Simulation summary

At the r2SCAN meta-GGA level, ScRuGa3 (space group Pm-3m, cubic) shows a lattice constant a of 6.216 Å.

According to r2SCAN meta-GGA, a substitutional tin impurity at the ruthenium site (Sn_{Ru}) in B2 RuAl (1 in 16) has a lattice constant a of 3.002 Å, a mean distance from the doped site to its 8 nearest neighbours of 2.770 Å and a change in volume per atom of 1.974 %.

According to r2SCAN meta-GGA, a substitutional germanium impurity at the aluminum site (Ge_{Al}) (next to 3 N) in Ga3Al3N4As2 (space group P3m1, trigonal) (1 in 9) has a lattice constant a of 3.417 Å, a lattice constant c of 17.25 Å, a mean distance from the doped site to its 3 nearest neighbours of 2.393 Å and a change in volume per atom of 2.010 %.

According to r2SCAN meta-GGA, a substitutional rhodium impurity at the chromium site (Rh_{Cr}) in C11b Cr2Al (space group I4/mmm, tetragonal) (1 in 18) has a lattice constant a of 2.921 Å, a lattice constant c of 8.722 Å, a mean distance from the doped site to its 4 nearest neighbours of 2.516 Å and a change in volume per atom of 0.481 %.

At the r2SCAN meta-GGA level, a substitutional yttrium impurity at the strontium site (Y_{Sr}) (site 1 of 2) in Ba7Sr4Ca (space group P-3m1, trigonal) (1 in 16) (remark: doubtful: the cells may be in different spin or electronic states, so their differences needn't come from the stated change) shows a lattice constant a of 6.965 Å, a lattice constant c of 17.14 Å, a mean distance from the doped site to its 8 nearest neighbours of 4.117 Å and a change in volume per atom of -0.305 %.

According to r2SCAN meta-GGA, a substitutional rhodium impurity at the ruthenium site (Rh_{Ru}) (site 1 of 2) in RuCu3O6 (space group R-3, rhombohedral) (1 in 4) (remark: doubtful) has a lattice constant a of 8.701 Å, a lattice constant c of 9.126 Å, a mean distance from the doped site to its 6 nearest neighbours of 1.979 Å and a change in volume per atom of -0.900 %.

According to r2SCAN meta-GGA, a substitutional scandium impurity at the lanthanum site (Sc_{La}) in low-temperature orthorhombic La2NiO4 (12.5% Sc) has a lattice constant a of 5.451 Å, a lattice constant b of 12.77 Å, a lattice constant c of 5.431 Å and a change in volume per atom of -0.992 %.

At the r2SCAN meta-GGA level, a substitutional aluminum impurity at the silicon site (Al_{Si}) in Mo6GaSi (space group Pm-3, cubic) (1 in 4) shows a lattice constant a of 4.920 Å, a mean distance from the doped site to its 12 nearest neighbours of 2.764 Å and a change in volume per atom of 0.498 %.

According to HSE06 hybrid DFT, Na2TlPS4 (space group I-42m, tetragonal) has a lattice constant a of 7.055 Å, a lattice constant c of 8.158 Å, a density of 3.350 g/cm³, a mean distance to the nearest neighbour of 2.394 Å and a shortest distance between two atoms of 2.048 Å.

At the r2SCAN meta-GGA level, a substitutional sulfur impurity at the nitrogen site (S_{N}) (next to 2 Mg and 2 Ta) in MgTa2N4 (space group Cmcm, orthorhombic) (1 in 24) shows a lattice constant a of 3.019 Å, a lattice constant b of 9.983 Å, a lattice constant c of 10.57 Å, a mean distance from the doped site to its 4 nearest neighbours of 2.391 Å and a change in volume per atom of 2.412 %.

At the r2SCAN+rVV10 level, Ni substituting for Si in SiTe (space group R-3m) (1 in 14) shows a lattice constant a of 3.803 Å, a lattice constant c of 24.16 Å, a mean distance from the doped site to its 6 nearest neighbours of 2.458 Å and a change in volume per atom of -2.016 %.

According to r2SCAN meta-GGA, TiMnPtAl (space group F-43m) has a lattice constant a of 6.014 Å, a density of 9.918 g/cm³, a mean distance to the nearest neighbour of 2.604 Å and a shortest distance between two atoms of 2.604 Å.

According to r2SCAN meta-GGA, Ni2B (space group I4/mcm, tetragonal) has a lattice constant a of 4.927 Å and a lattice constant c of 4.216 Å. Experiment gives it a = 4.992, c = 4.247 Å.

According to DFT (PBEsol), Y2CuCo3Ge4 (space group P-4m2, tetragonal) has a lattice constant a of 4.017 Å and a lattice constant c of 9.612 Å.

According to r2SCAN meta-GGA, SrPdZnSn2 (space group P4/nmm, tetragonal) has a lattice constant a of 4.562 Å, a lattice constant c of 11.37 Å, a density of 6.973 g/cm³, a mean distance to the nearest neighbour of 2.850 Å and a shortest distance between two atoms of 2.656 Å.

According to r2SCAN meta-GGA, WMo2Ru5 (space group Fmm2, orthorhombic) has a lattice constant a of 5.521 Å, a lattice constant b of 8.812 Å and a lattice constant c of 9.420 Å.

According to HSE06 hybrid DFT, CsNaHgTe2 (space group C2/m, monoclinic) has a lattice constant a of 7.208 Å, a lattice constant b of 16.29 Å and a lattice constant c of 7.036 Å.

According to r2SCAN+D3(BJ), ScHCl (space group R-3m, rhombohedral) has a lattice constant a of 3.467 Å and a lattice constant c of 26.30 Å.

According to r2SCAN meta-GGA, ScAl2Si (space group I-4m2, tetragonal) has a lattice constant a of 3.888 Å, a lattice constant c of 8.668 Å, a density of 3.220 g/cm³, a mean distance to the nearest neighbour of 2.749 Å and a shortest distance between two atoms of 2.749 Å.

According to r2SCAN meta-GGA, PdAu2In (space group P4/mmm, tetragonal) has a lattice constant a of 4.077 Å and a lattice constant c of 4.201 Å.

At the r2SCAN meta-GGA level, a substitutional nitrogen impurity at the oxygen site (N_{O}) (next to 1 H and 1 S) in cobaltkieserite (H2CoSO5) (10% N) shows a lattice constant a of 6.856 Å, a lattice constant b of 7.756 Å, a lattice constant c of 7.390 Å, a mean distance from the doped site to its 2 nearest neighbours of 1.299 Å and a change in volume per atom of 0.013 %.

According to DFT (PBEsol), V2Pt3Zn (space group P4/mmm, tetragonal) has a lattice constant a of 2.710 Å, a lattice constant c of 11.28 Å, a density of 15.08 g/cm³, a mean distance to the nearest neighbour of 2.664 Å and a shortest distance between two atoms of 2.644 Å.

According to DFT (PBEsol), a substitutional lead impurity at the magnesium site (Pb_{Mg}) (13-fold site) in Mg6PtGa2 (space group P31m, trigonal) (1 in 36) has a lattice constant a of 7.741 Å, a lattice constant c of 3.325 Å, a mean distance from the doped site to its 13 nearest neighbours of 3.168 Å and a change in volume per atom of 1.305 %.

At the r2SCAN meta-GGA level, In4AlN2As3 (space group P1, triclinic) shows a lattice constant a of 3.925 Å, a lattice constant b of 3.926 Å and a lattice constant c of 16.42 Å.

According to r2SCAN+D3(BJ), a substitutional zinc impurity at the gallium site (Zn_{Ga}) in ordered Ga0.5Al0.5Te (space group P-6m2, hexagonal) (1 in 8) has a lattice constant a of 4.093 Å, a lattice constant c of 16.73 Å, a mean distance from the doped site to its 4 nearest neighbours of 2.569 Å and a change in volume per atom of -1.562 %.

According to r2SCAN meta-GGA, a substitutional lead impurity at the germanium site (Pb_{Ge}) in rutile GeO2 (1 in 8) has a lattice constant a of 4.495 Å, a lattice constant c of 2.932 Å, a mean distance from the doped site to its 6 nearest neighbours of 2.088 Å and a change in volume per atom of 6.104 %.

According to r2SCAN meta-GGA, MgCd3Zn2Se6 (space group Cm) has a lattice constant a of 15.61 Å, a lattice constant b of 4.194 Å and a lattice constant c of 10.03 Å.

According to r2SCAN meta-GGA, Mg2Pd4In3 (space group P-3m1, trigonal) has a lattice constant a of 4.570 Å and a lattice constant c of 8.686 Å.

According to r2SCAN meta-GGA, TiMo2RuN4 (space group P-3m1) has a lattice constant a of 2.864 Å, a lattice constant c of 11.11 Å, a density of 8.353 g/cm³, a mean distance to the nearest neighbour of 2.142 Å and a shortest distance between two atoms of 2.116 Å.

According to r2SCAN meta-GGA, ScCoC2 (space group P4/nmm, tetragonal) has a lattice constant a of 3.339 Å, a lattice constant c of 7.174 Å, a density of 5.313 g/cm³, a mean distance to the nearest neighbour of 1.754 Å and a mean distance from Co to its 4 nearest neighbours of 1.986 Å. When it is measured, a = 3.334, c = 7.292 Å (PbFCl-type or UCoC2-type structure).

At the r2SCAN meta-GGA level, a substitutional hafnium impurity at the yttrium site (Hf_{Y}) in CsYZnTe3 (space group Cmcm, orthorhombic) (1 in 6) shows a lattice constant a of 4.400 Å, a lattice constant b of 17.08 Å, a lattice constant c of 11.66 Å, a mean distance from the doped site to its 6 nearest neighbours of 2.971 Å and a change in volume per atom of -1.218 %.

At the r2SCAN meta-GGA level, MnRh3Ga2 (space group P2/m, monoclinic) shows a lattice constant a of 4.259 Å, a lattice constant b of 3.024 Å, a lattice constant c of 6.711 Å, a density of 10.19 g/cm³, a mean distance to the nearest neighbour of 2.582 Å and a mean distance from Rh to its 8 nearest neighbours of 2.609 Å.